{"formula": "LiO5RbSi2", "sg": "P2_1, No. 4", "xc": "DFT (r2SCAN)", "ΔEf [eV atom⁻¹]": -2.8}
{"formula": "C8CaO", "sg": "Pmmm, No. 47", "xc": "r2SCAN+rVV10", "remark": "the magnetic order is undecided", "total magnetic moment per atom [Bohr magnetons per atom]": 0.0}
{"formula": "akimotoite (MgO3Si)", "xc": "DFT (r2SCAN)", "average volume per atom [Å3/atom]": 9, "experiment": "volume 8.75 Å³/atom (diffraction)"}
{"formula": "Bi2Mn2O7", "sg": "Fd-3m, No. 227", "xc": "r2SCAN+U", "average volume per atom [Å3/atom]": 12}
{"formula": "Fe2Mo3O12", "sg": "Imm2, No. 44", "xc": "r2SCAN+U", "total magnetic moment per atom [Bohr magnetons per atom]": 0.0}
{"formula": "LiNaO4", "sg": "C2, No. 5", "xc": "DFT (r2SCAN)", "remark": "the magnetic order is undecided", "total magnetic moment per atom [Bohr magnetons per atom]": 0.3}
{"formula": "Cl4F2MoW", "sg": "Cm, No. 8", "xc": "r2SCAN+rVV10", "theoretical band-gap energy [eV]": 1.8}
{"formula": "Cr3O6Ti", "sg": "P1, No. 1", "case": "gap: HSE06, wavelength: 589, thickness: 500", "xc": "an independent-particle absorption spectrum (r2SCAN+U, shifted to HSE06's gap)", "theoretical absorption onset relative to the band gap [eV]": 0.12, "difference in optical absorption threshold between polarizations [eV]": 0.12, "linear absorption coefficient at a wavelength of 589 nm [per μm]": 2.67, "photovoltaic efficiency limit for an absorber thickness of 500 nm [%]": 19.8, "index of refraction n for 589 nm light": 2.74, "Δn(589 nm)": 0.476}
{"formula": "B2BeC2", "sg": "P6_3/mmc, No. 194", "case": "no spin", "xc": "DFT-PBE", "theoretical band-gap energy [eV]": 0.0}
{"formula": "As6K5Ni2Sn7", "sg": "P3m1, No. 156", "xc": "DFT (r2SCAN)", "total magnetic moment per atom [Bohr magnetons per atom]": 0.0}
{"formula": "TiZn2", "sg": "R3m, No. 160", "xc": "r2SCAN+D4", "average volume per atom [Å3/atom]": 15, "experiment": "TiZn2 (P63/mmc): volume 15.19 Å³/atom (diffraction)"}
{"formula": "O3Sc2", "sg": "R-3c, No. 167", "xc": "DFT-PBE", "density ρ [g/cc]": 3.85, "energy relative to the most stable decomposition products [meV per atom]": 39, "cohesive energy per atom [eV atom⁻¹]": 7.03, "experiment": "O3Sc2 (Ia-3): cohesive energy 7.07 eV per atom (heats of formation); O3Sc2 (body-centred cubic, Ia-3): density 3.864 g/cm³"}
{"formula": "Cu3PS4", "sg": "I-42m", "xc": "r2SCAN+rVV10", "theoretical minimum vertical gap between the valence and conduction bands [eV]": 1.37}
{"formula": "MnPdF6", "sg": "R-3", "xc": "r2SCAN+U", "max. atomic moment [μ_B]": 2.66, "μ_0M_s [T]": 0.58, "ferromagnetic stabilization energy relative to the lowest competing magnetic order [meV per magnetic atom]": 3}
{"formula": "BBiO3", "sg": "P2_1/c, No. 14", "xc": "hybrid DFT (HSE06)", "theoretical minimum vertical gap between the valence and conduction bands [eV]": 4.41, "density ρ [g/cc]": 6.64, "energy relative to the most stable decomposition products [meV per atom]": -11}
{"formula": "H2LaMoN3", "sg": "P4mm, No. 99", "xc": "DFT (r2SCAN)", "remark": "the magnetic order is undecided", "total magnetic moment per atom [Bohr magnetons per atom]": 0.0}
{"formula": "ClOYb", "sg": "P4/nmm, No. 129", "xc": "the free ion's multiplets", "free-ion μ_eff of the f ion at 300 K [μ_B]": 4.5}
{"formula": "GdRu4Si3W", "sg": "P4/nmm, No. 129", "xc": "DFT (r2SCAN)", "density ρ [g/cc]": 9.92, "energy relative to the most stable decomposition products [meV per atom]": 40, "cohesive energy per atom [eV atom⁻¹]": 6.32, "total density of states (TDOS) at EF [per eV per atom]": 0.31}
{"formula": "TaVW2", "sg": "Fm-3m, No. 225", "xc": "DFT (r2SCAN)", "bulk elastic modulus [GPa]": 255}
{"formula": "CrHfN2", "sg": "R-3m, No. 166", "xc": "DFT (r2SCAN)", "theoretical band-gap energy [eV]": 0.0}
{"formula": "Al2Pt3", "sg": "C2/m, No. 12", "xc": "DFT-PBE", "G [GPa]": 65.2, "tensile modulus [GPa]": 176}
{"formula": "Cl4ITl", "sg": "Imma, No. 74", "xc": "DFT (r2SCAN)", "theoretical minimum vertical gap between the valence and conduction bands [eV]": 1.28}
{"formula": "CeLiO2", "sg": "P2_1/c, No. 14", "xc": "r2SCAN+U", "remark": "the magnetic order is undecided", "max. atomic moment [μ_B]": 0.93, "μ_0M_s [T]": 0.23, "ferromagnetic stabilization energy relative to the lowest competing magnetic order [meV per magnetic atom]": 0.0}
{"formula": "BNi3P2Ta3", "sg": "P-62m, No. 189", "xc": "DFT (r2SCAN)", "total magnetic moment per atom [Bohr magnetons per atom]": 0.0}
{"formula": "InPt2Zr", "sg": "P6_3/mmc, No. 194", "xc": "DFT (r2SCAN)", "ΔEf [eV atom⁻¹]": -1.0}
{"formula": "C15 NpFe2", "sg": "Fd-3m", "xc": "DFT (r2SCAN)", "total magnetic moment per atom [Bohr magnetons per atom]": 0.0, "experiment": "saturation moment per atom 0.867 μB (cubic Laves phase (MgCu2 type), magnetization)"}
{"formula": "PaPbSb", "sg": "P4/nmm, No. 129", "xc": "PBEsol, at 300 K with vibrations", "atomic volume at 300 K with phonon contributions (PBEsol) [Å3/atom]": 27.41}
{"formula": "CaCl6Ra2", "sg": "Fm-3m, No. 225", "xc": "hybrid DFT (HSE06)", "theoretical band-gap energy [eV]": 5.6}
{"formula": "CsMgO4Ta", "sg": "I-4, No. 82", "xc": "DFT (r2SCAN)", "average volume per atom [Å3/atom]": 22}
{"formula": "LiScSi2O6", "sg": "Pbcn", "xc": "DFT (r2SCAN)", "theoretical band-gap energy [eV]": 5.6}
{"formula": "NaTe2Tl", "sg": "I4/m, No. 87", "xc": "r2SCAN+rVV10", "ΔEf [eV atom⁻¹]": -0.5}
{"formula": "CrF4Rb", "sg": "P4/mbm, No. 127", "xc": "DFT (r2SCAN)", "ΔEf [eV atom⁻¹]": -3.1}